DFT results

With HSE06 hybrid DFT, we obtain for Na3AlTe3 in P2_1/c a theoretical least direct gap of 2.99 eV.

With HSE06 hybrid DFT, we obtain for barium manganate(V) (Ba3Mn2O8) in R-3m a theoretical least direct gap of 3.74 eV, a density of 5.32 g/cm³ and an energy above competing phases of 4 meV/atom. In experiments on Ba3Mn2O8 (R-3m), the density is 5.25 g/cm³.

With HSE06 hybrid DFT, we obtain for Sn3Se3S in P21/m a theoretical least direct gap of 1.17 eV and a theoretical band gap with spin-orbit coupling of 0.97 eV.

With HSE06 hybrid DFT, we obtain for CdZn3S4 in P-43m a theoretical least direct gap of 2.88 eV, a density of 4.27 g/cm³ and an energy above competing phases of 16 meV/atom. As measured, Cd0.25Zn0.75S (alloy, P63mc) has a band gap of 3.2 eV (film, optical absorption).

With HSEsol, we obtain for La2CuFeO6 in R-3 a theoretical least direct gap of 1.89 eV and a density of 7.20 g/cm³.

With HSE06 hybrid DFT, we obtain for SiAs4Te7 in P-3m1 a theoretical least direct gap of 0.32 eV and a theoretical band gap with spin-orbit coupling of 0.00 eV.

Calculations on GaAlAsP in R3m with HSE06 hybrid DFT yield a theoretical least direct gap of 2.18 eV.

Calculations on V4O7 in P-1 with r2SCAN+U yield a theoretical least direct gap of 0.40 eV. Experimentally, it has a band gap of 0.15 eV.